{"formula": "IrGa", "sg": "No. 194", "xc": "rMS-RPBEl", "near-Fermi-level density of states (DOS, window half-width ≈ 0.2 eV) [states/eV per atom]": 0.220, "mean Fermi velocity ⟨v_F⟩ [10⁵ m/s]": 5.609}
{"formula": "MgScPtRh", "sg": "F-43m", "xc": "r2SCAN meta-GGA", "remark": "doubtful", "near-Fermi-level density of states (DOS, window half-width ≈ 0.2 eV) [states/eV per atom]": 0.415}
{"formula": "Mo4SiCN2", "sg": "Pmm2", "xc": "HSE06 hybrid DFT", "near-Fermi-level density of states (DOS, window half-width ≈ 0.2 eV) [states/eV per atom]": 0.322}
{"formula": "Ti2Nb5", "sg": "No. 166", "xc": "HSE06 hybrid DFT", "near-Fermi-level density of states (DOS, window half-width ≈ 0.2 eV) [states/eV per atom]": 1.024}
{"formula": "Au5SiP", "sg": "P4/mmm", "xc": "HSEsol", "near-Fermi-level density of states (DOS, window half-width ≈ 0.2 eV) [states/eV per atom]": 0.249}
{"formula": "Nb3Al5", "sg": "No. 65", "xc": "r2SCAN meta-GGA", "near-Fermi-level density of states (DOS, window half-width ≈ 0.2 eV) [states/eV per atom]": 0.451}
{"formula": "L12 Ni3Ge", "sg": "No. 221", "case": "+1.6% axial strain along [111] at fixed cross-section", "xc": "DFT-LDA", "near-Fermi-level density of states (DOS, window half-width ≈ 0.2 eV) [states/eV per atom]": 0.572, "mean Fermi velocity ⟨v_F⟩ [10⁵ m/s]": 1.454, "E_strain [meV/atom]": 3.143, "axial stress under uniaxial loading (tensile positive) [GPa]": 6.053}
{"formula": "C3Si2", "sg": "No. 141", "xc": "HISS", "near-Fermi-level density of states (DOS, window half-width ≈ 0.2 eV) [states/eV per atom]": 0.106}
{"formula": "AuZn2Ge", "sg": "P63/mmc", "xc": "LDA+SOC", "near-Fermi-level density of states (DOS, window half-width ≈ 0.2 eV) [states/eV per atom]": 0.378}
{"formula": "Si2Sn", "sg": "P4/nmm", "xc": "SCAN+rVV10", "near-Fermi-level density of states (DOS, window half-width ≈ 0.2 eV) [states/eV per atom]": 0.290}
{"formula": "TiPd6In", "sg": "P4/mmm", "xc": "SCAN", "near-Fermi-level density of states (DOS, window half-width ≈ 0.2 eV) [states/eV per atom]": 0.417}
{"formula": "CaLaAgGa", "sg": "No. 216", "xc": "rSCAN", "near-Fermi-level density of states (DOS, window half-width ≈ 0.2 eV) [states/eV per atom]": 0.612, "mean Fermi velocity ⟨v_F⟩ [10⁵ m/s]": 4.715}
{"formula": "NbWS2Te2", "sg": "No. 187", "case": "using the TiWS2Te2 cell parameters", "xc": "HSE06 hybrid DFT", "near-Fermi-level density of states (DOS, window half-width ≈ 0.2 eV) [states/eV per atom]": 0.603}
{"formula": "Ag2CuSbSe4", "sg": "No. 121", "case": "using the Ag2CuSbS4 cell parameters", "xc": "r2SCAN meta-GGA", "near-Fermi-level density of states (DOS, window half-width ≈ 0.2 eV) [states/eV per atom]": 0.103}
{"formula": "SrPtZn2Si", "sg": "I4mm", "xc": "HISS", "near-Fermi-level density of states (DOS, window half-width ≈ 0.2 eV) [states/eV per atom]": 0.242}
{"formula": "LaFeGa5", "sg": "No. 123", "xc": "LDA (VWN)", "remark": "not the ground state; doubtful", "near-Fermi-level density of states (DOS, window half-width ≈ 0.2 eV) [states/eV per atom]": 0.495}
{"formula": "Ba2HfFeO6", "sg": "Fm-3m", "xc": "r2SCAN meta-GGA", "near-Fermi-level density of states (DOS, window half-width ≈ 0.2 eV) [states/eV per atom]": 0.151, "spin polarization near E_F [%]": 100, "maximum local spin moment [μB]": 3.486}
{"formula": "CaFeCoP2", "sg": "No. 119", "xc": "r2SCAN meta-GGA", "remark": "doubtful: it relaxed to a cell whose proportions differ from the given one's by over 8%", "near-Fermi-level density of states (DOS, window half-width ≈ 0.2 eV) [states/eV per atom]": 0.392, "G_H [GPa]": 63.26, "polycrystalline Young's modulus (Hill) [GPa]": 154.1, "C11 [GPa]": 272.4, "C12 [GPa]": 79.17, "C13 [GPa]": 57.42}
{"formula": "Al4N3Sb", "sg": "No. 25", "case": "using the Al4N3As cell parameters", "xc": "r2SCAN meta-GGA", "near-Fermi-level density of states (DOS, window half-width ≈ 0.2 eV) [states/eV per atom]": 0.105}
{"formula": "MgPt2Ni", "sg": "Cmmm", "case": "+2.25% shear strain between [010] and [100]", "xc": "r2SCAN+rVV10", "near-Fermi-level density of states (DOS, window half-width ≈ 0.2 eV) [states/eV per atom]": 0.618, "mean Fermi velocity ⟨v_F⟩ [10⁵ m/s]": 4.685, "spin polarization near E_F [%]": -45.14, "maximum local spin moment [μB]": 0.848, "E_strain [meV/atom]": 2.528, "shear stress τ [GPa]": 2.549}
{"formula": "Ag2Zn", "sg": "No. 139", "case": "+1.2% (100) biaxial strain", "xc": "r2SCAN meta-GGA", "near-Fermi-level density of states (DOS, window half-width ≈ 0.2 eV) [states/eV per atom]": 0.272, "mean Fermi velocity ⟨v_F⟩ [10⁵ m/s]": 11.98, "E_strain [meV/atom]": 1.520, "average in-plane stress (tensile positive) [GPa]": 0.877}
{"formula": "AlB2-type chromium diboride", "case": "+1.5% (11-20) biaxial strain", "xc": "DFT (PBEsol)", "near-Fermi-level density of states (DOS, window half-width ≈ 0.2 eV) [states/eV per atom]": 0.856, "mean Fermi velocity ⟨v_F⟩ [10⁵ m/s]": 2.607, "spin polarization near E_F [%]": 56.22, "maximum local spin moment [μB]": 0.735, "E_strain [meV/atom]": 4.860, "average in-plane stress (tensile positive) [GPa]": 6.772, "measured": "unstrained CrB2 (hexagonal C32 (AlB2-type), P6/mmm): ordered moment = 0.5 μB (single crystal, for Cr, neutron scattering)"}
{"formula": "ZrPtSe2Te2", "sg": "No. 156", "case": "-0.75% uniaxial deformation along [11-20]", "xc": "rVV10", "near-Fermi-level density of states (DOS, window half-width ≈ 0.2 eV) [states/eV per atom]": 0.236, "E_strain [meV/atom]": 0.386, "axial stress under uniaxial loading (tensile positive) [GPa]": -0.624}
{"formula": "Nb2Pt", "sg": "No. 140", "case": "+1.6% (001) biaxial strain", "xc": "r2SCAN+SOC", "near-Fermi-level density of states (DOS, window half-width ≈ 0.2 eV) [states/eV per atom]": 0.836, "E_strain [meV/atom]": 12.25, "average in-plane stress (tensile positive) [GPa]": 6.818}